r2SCAN gives Al4P3N [P-43m, no. 215] a hole mass (harmonic mean over directions) of 0.414 m_e, a shear modulus (Hill average) of 63.21 GPa, a Young's modulus (Hill average) of 158.9 GPa, an elastic constant C11 of 167.1 GPa and an elastic constant C12 of 80.03 GPa. PBEsol gives InAlPAs [Pmm2] (-2% uniaxial strain along [100]) a lattice constant a of 3.986 Å, a lattice constant b of 4.096 Å, a lattice constant c of 5.833 Å, a density of 4.320 g/cm³, a mean distance to the nearest neighbour of 2.442 Å and a shortest distance from As to its first shell of neighbours of 2.459 Å. PBEsol gives MgInAlO4 [R3m] (at 4.5 GPa) a mean electron mass of 0.31 electron masses. rSCAN predicts that Cd2HgS2Se [Imm2] has a computed band gap of 0.72 eV. r2SCAN predicts that CsPbICl2 [P4/mmm, no. 123] has a volume of 41.4 Å³ per atom. PBE predicts that cubic CaTiO3 [Pm-3m] has a computed band gap of 1.89 eV. As measured, CaTiO3 (Pnma) has a band gap of 3.62 eV. PBE gives the silver indium chromium oxide AgInCr2O8 [I-4, no. 82] (-0.8% (001) biaxial strain) (remark: doubtful) an energy relative to the unstrained cell of 0.699 meV/atom and a mean in-plane stress, positive in tension of -1.073 GPa. GLLB-SC predicts that zinc-blende SiGe [F-43m] (-0.75% biaxial strain in the (001) plane) has a mean electron mass of 0.27 electron masses. PBEsol gives InFe3O6 [R3] a volume of 10.5 Å³ per atom. r2SCAN predicts that MgGeN2 [P3m1, no. 156] (+1% (0001) biaxial strain) has a computed band gap of 0.49 eV. Experimentally, MgGeN2 (Pna21) has a band gap of 4.28 eV (film, optical transmittance). PBEsol predicts that PtSi5C5Sn [P3m1, no. 156] (uniaxial strain ε = +1.6% along [1-100]) has a lattice constant a of 3.198 Å, a lattice constant c of 17.00 Å, a density of 5.731 g/cm³, a mean distance to the nearest neighbour of 1.934 Å, a shortest distance from C to its first shell of neighbours of 1.842 Å and a longest distance from C to its first shell of neighbours of 2.171 Å. PBE predicts that SnSe2 [Fd-3m] (on the lattice of SnS2) (remark: doubtful) has a density of states within about 0.4 eV of the Fermi level of 0.181 states/eV per atom. r2SCAN predicts that the titanium niobium nitride TiNb5N6 [Cmmm, no. 65] has an energy of formation of -1.30 eV per atom. GW (G0W0 from PBEsol) gives Sc2Ge2S5 [P-3m1, no. 164] a computed smallest direct gap of 1.242 eV. SevenNet-0 (machine-learned potential) predicts that a 2D form of ordered MoS0.5Se1.5 (+4% uniaxial strain along the shortest lattice vector, other dimensions fixed) has an energy relative to the unstrained cell of 13.44 meV/atom and a uniaxial stress, positive in tension of 3.357 N/m. GFN1-xTB (tight binding) gives diamond (C) a mean electron mass of 0.37 electron masses. As measured, C (Fd-3m) has an electron mass of 0.386 m_e (diamond, single crystal, conductivity, time-resolved cyclotron resonance). PBEsol predicts that Cd3Hg3SSe5 [P3m1] has a bulk modulus of 53 GPa. PBE+D3(BJ) gives InAl5N5Sb [P3m1, no. 156] (-2% (0001) biaxial strain) a density of states within about 0.4 eV of the Fermi level of 0.132 states/eV per atom. PET-MAD-S 1.6 (machine-learned potential) predicts that Ti2Al3C4 [P63/mmc] (+0.5% biaxial strain in the (11-20) plane) has a volume of 10.9 Å³ per atom. PET-OMAD-S (machine-learned potential) gives rhombohedral Sb [R-3m, no. 166] (-1.5% (0001) biaxial strain, out-of-plane dimension fixed) a lowest optical phonon at the zone centre (negative if imaginary) of 94.74 cm⁻¹. PBE predicts that the hafnium niobium molybdenum silicide HfNb2MoSi4 [Pmmm, no. 47] (under 10 GPa) has a density of states within about 0.2 eV of the Fermi level of 0.523 states/eV per atom. PBE gives ordered CoGe0.625Si0.375 [R3, no. 146] (under 3 GPa) a volume of 11.7 Å³ per atom. PBEsol gives ordered CdS0.2Se0.8 [R3m, no. 160] a hole mass (harmonic mean over directions) of 0.154 m_e. PBE gives cubic CsPbCl3 [Pm-3m, no. 221] (remark: without LO-TO splitting) a top optical phonon of 110 cm⁻¹.